Computed values

DD-RSH-CAM run on rock-salt yttrium nitride (Fm-3m) finished: computed largest gap near EF = 1.139 eV, computed energy gap between occupied and unoccupied states = 1.139 eV [experimental value: band gap = 1.5 eV]
MS1 run on tetragonal MnSb2Yb (P4/nmm) (remark: 4f levels left out; 4f moments left out) finished: max. atomic spin moment ms = 3.571 μB [experimental value: MnSb2Yb (orthorhombic Pnma): ordered moment = 3.17 μB (single crystal, for Mn, single-crystal neutron diffraction)]